Computed values

crystal & symmetry & functional & longitudinal speed of sound in a polycrystal [km/s] & transverse speed of sound in a polycrystal [km/s] & elastic Debye temperature [K] & measured \\
\hline
KInSn & F-43m & PBEsol & 3.127 & 1.776 & 184.4 & - \\
cubic SrTiO$_3$ & - & PET-MAD-S 1.6 (machine-learned potential) & 8.028 & 4.742 & 684.8 & longitudinal speed of sound = 8.03 km/s (perovskite, isotropic aggregate value), transverse speed of sound = 4.77 km/s (perovskite, isotropic aggregate), Debye temperature = 490 K \\
cubic Laves phase NaPt$_2$ & - & PBEsol & 4.322 & 2.432 & 310.7 & - \\
Mg$_2$Si & Fm-3m & PBEsol & 7.662 & 4.794 & 569.3 & Debye temperature = 578 K (from elastic constants, from measured elastic constants) \\